Benchmark for YCu4Ag (F-43m)

### Debye temperature
| source | value | notes |
|---|---|---|
| lab | 294 K | calorimetric, relaxation calorimetry |
| r²SCAN | 303 K | calculated |
| PET-OMat-S (machine-learned potential) | 260.2 K | calculated |
| GGA-PBEsol | 304 K | calculated |